Computed values

crystal & space group & system & expt. & method & remark & result \\
\hline
rock-salt GeSe & Fm-3m & - & - & LDA & - & arithmetic mean of the Voigt and Reuss shear moduli 48.13 GPa; VRH-averaged elastic modulus E 117.0 GPa; C11 187.2 GPa; C12 9.12 GPa; C44 31.06 GPa; Poisson's ratio ν$_{H}$ in the Hill approximation 0.215 \\
cubic Ca3 I3 P1 & Pm$\bar{3}$m & - & - & rSCAN & - & conduction-band effective mass 0.40 m0 \\
monoclinic H$_{2}$CdO$_{2}$ & - & - & volume 9.85 Å³/atom (diffraction) & MACE-MPA-0 (machine-learned potential) & - & atomic volume 10.5 Å³ per atom \\
monoclinic Au3 Pd1 & C2/m & +1.6% biaxial strain in the (100) plane & - & GGA-PBE & doubtful & total energy per atom referenced to zero strain 3.924 meV atom⁻¹ \\